In experiments on MnF3 (C2/c), the volume is 12.55 Å³/atom (diffraction). At the DFT (r2SCAN) level, rhombohedral manganese(III) fluoride (R-3c) shows a mean atomic volume of 13.7 Å^3/atom.